First-principles data

In3AlSbP3 (space group Pmm2) by HSE12+SOC -> calculated band gap 1.4 eV
ordered Sn0.5Ge0.5S2 (space group I-4), +3% biaxial strain in the (100) plane by HSE06 -> calculated band gap 3.3 eV
TiRuIrIn (space group F-43m) by HSE06 (remark: doubtful) -> calculated band gap 0.3 eV
BiCuOTe (bismuth copper oxytelluride) (space group P4/nmm) by TASK -> calculated band gap 0.4 eV [observed: band gap = 0.4 eV (approximate value)]
SrPbBr4 (space group P2/m) by rVV10 -> calculated band gap 3.0 eV
ordered Mg0.75Zn0.25O (space group Cmmm), +2% biaxial strain in the (001) plane by B3LYP -> calculated band gap 5.4 eV
LaNi4Ge (space group Cmmm) by HSE06 -> calculated band gap 0.0 eV
MoS2 (molybdenum disulphide) (space group P4_2/mnm) by r²SCAN+SOC -> calculated band gap 0.0 eV
KAgO (space group P4/nmm) by HSE06 -> calculated band gap 1.1 eV
beta-HgS (space group F-43m) by CAM-B3LYP -> calculated band gap 2.7 eV [observed: HgS (F-43m): optical gap = 0.54 eV (film, absorption edge from transmission and reflection)]
CuAgHgSnSe2Te2 (space group C2) by SOGGA -> calculated band gap 0.0 eV
ordered Mg0.25Zn0.75S (space group P3m1) by GLLB-SC -> calculated band gap 3.9 eV [observed: Mg0.25Zn0.75S (alloy, P63mc): band gap = 3.95 eV (film, 300 K, optical transmission)]
CoPtW2P4 (space group P-3m1), on the lattice of CoNiW2P4 by rev-vdW-DF2 -> calculated band gap 0.0 eV
rhombohedral LaGaO3 (space group R-3c), +3.6% uniaxial strain along [1-100], other dimensions held by B1WC -> calculated band gap 4.7 eV [observed: unstrained LaGaO3 (Pnma): band gap = 4.4 eV]
Li3PO4 (lithium phosphate) (space group I-42m) by optB86b-vdW -> calculated band gap 6.1 eV [observed: Li3PO4 (Pnma): optical gap = 8.37 eV (single crystal, 78 K, optical absorption edge at K = 100 cm-1)]
NaAu3ZrTe4 (space group P-43m) by HSE06 -> calculated band gap 1.4 eV
vulcanite copper monotelluride, +3% biaxial strain in the (001) plane by HSE12s+SOC -> calculated band gap 0.0 eV
K3RbCl4F4 (space group Amm2) by HSE03 -> calculated band gap 4.3 eV
Tl3CO3F (space group P6_3/m) by DD-RSH-CAM -> calculated band gap 4.8 eV
GdSF (gadolinium fluorosulfide) (space group P4/nmm) by PBEsol+U -> calculated band gap 0.8 eV [observed: band gap = 2.53 eV (optical absorption edge)]
ScZn3InO6 (space group R3m) by evGW0@r²SCAN -> calculated band gap 3.2 eV
V2Pd (space group P4/nmm), at 2 GPa by vdW-DF-cx -> calculated band gap 0.0 eV
Mo8CuAg (space group P-1) by HISS -> calculated band gap 0.0 eV
SnGe2C (space group R3m), -1% biaxial strain in the (0001) plane by r²SCAN -> calculated band gap 0.0 eV